Crystal & Space group & Case & lab value & Functional & Remark & Result \\
\hline
Al3 Dy2 Si2 & #12 & - & - & r2SCAN & - & formation energy per atom -0.6 eV atom⁻¹ \\
Br6 Mn1 Na1 W1 & #149 & - & - & r²SCAN+U & - & average volume per atom 29 Å^3/atom \\
KU2O6 & P4/nmm & - & - & r2SCAN & - & calculated E_gap 0.5 eV \\
LiClO₄·H₂O & #1 & - & - & r²SCAN+rVV10 & - & ρ 1.72 g/cm^3; crystal binding energy relative to isolated atoms 3.22 eV atom⁻¹ \\
B2 Be1 Cr1 V1 & #136 & - & - & r2SCAN & - & modulus of rigidity 194 GPa; modulus of elasticity 449 GPa \\
Al1 Rb1 Sb2 & #33 & - & - & HSE06 & - & calculated E_gap 1.6 eV \\
F6 Na2 Tc1 & #136 & - & - & r2SCAN & - & ρ 3.41 g/cm^3; ΔE vs. competing phases -94 meV/atom; crystal binding energy relative to isolated atoms 4.32 eV atom⁻¹ \\
Gd5 Li3 Pt3 Te9 & #157 & - & - & r²SCAN+rVV10 & the magnetic order is undecided & max. atomic moment 7.02 μB; saturation magnetization 0.43 T \\
BaAl2S4 & Cccm & - & - & PBE & - & average volume per atom 26 Å^3/atom \\
Lu1 Na5 O4 & #5 & - & - & r2SCAN & - & ρ 3.85 g/cm^3; ΔE vs. competing phases 82 meV/atom; crystal binding energy relative to isolated atoms 4.06 eV atom⁻¹ \\
Cs1 Rb1 Se1 & #216 & - & - & r²SCAN+rVV10 & - & average volume per atom 46 Å^3/atom \\
Ta1 Tc1 & #221 & - & - & r2SCAN & - & bulk modulus 274 GPa \\
Cs6AlSb3 & P21/m & - & - & r²SCAN+rVV10 & - & ρ 4.54 g/cm^3; ΔE vs. competing phases -51 meV/atom; crystal binding energy relative to isolated atoms 2.32 eV atom⁻¹ \\
Dy4 Li6 S9 & #160 & - & - & r2SCAN & 4f moments left out & net spin moment 0.0 μ_B/atom \\
Ho1 In1 & #221 & element: H & - & r2SCAN & 4f levels left out & calculated bandgap of the H-filled structure 0.00 eV \\
Pt2 Sn1 Th2 & #127 & - & - & r2SCAN & - & average volume per atom 24 Å^3/atom \\
Ge & P3m1 & - & - & r2SCAN & - & net spin moment 0.0 μ_B/atom \\
Bi1 F4 Li1 & #88 & - & - & PBE & - & ρ 5.96 g/cm^3; ΔE vs. competing phases -21 meV/atom; crystal binding energy relative to isolated atoms 4.08 eV atom⁻¹ \\
Ag1 F6 Hg1 Rb2 & #87 & - & - & r2SCAN & - & max. atomic moment 0.54 μB; saturation magnetization 0.07 T; magnetic energy difference ΔE = E_other − EFM (lowest-energy other order) 1 meV per magnetic atom \\
B1 H5 Na2 & #7 & - & - & r2SCAN & - & formation energy per atom -0.3 eV atom⁻¹ \\
TlRhSn2S6 & Cmcm & - & - & HSE06 & - & calculated lowest direct bandgap 1.97 eV \\
I1 N1 Zr1 & #14 & - & - & r²SCAN+D3 & - & formation energy per atom -1.7 eV atom⁻¹ \\
InI2Br & C2/m & - & - & r²SCAN+rVV10 & - & E_latt 99.4 kJ/mol \\
As2 Mg1 Mn3 & #129 & - & - & r2SCAN & - & net spin moment 0.0 μ_B/atom \\
Mn2 N8 Zr5 & #139 & - & - & r2SCAN & - & average volume per atom 12 Å^3/atom \\
Ag1 Cu1 Fe2 Te4 & #121 & - & - & r2SCAN & - & net spin moment 0.0 μ_B/atom \\
F2 Sn1 & #92 & - & - & HSE06 & - & net spin moment 0.0 μ_B/atom \\
K1 O3 Os1 & #227 & - & - & r²SCAN+rVV10 & - & formation energy per atom -1.5 eV atom⁻¹ \\
A-site ordered spinel LiGaCr₄O₈ & - & - & - & DFT (r²SCAN) & - & energy gap Eg of the r²SCAN calculation used as input to G₀W₀ 2.48 eV \\
F1 O9 P2 Re2 & #5 & - & - & r2SCAN & - & ρ 5.82 g/cm^3; crystal binding energy relative to isolated atoms 5.47 eV atom⁻¹ \\
Na2 O7 S2 & #1 & - & Na2 O7 S2 (P-1): volume = 12.47 Å³/atom (diffraction) & PBEsol & - & average volume per atom 16 Å^3/atom \\
C2 K2 O5 & #5 & - & - & HSE06 & - & calculated lowest direct bandgap 6.87 eV \\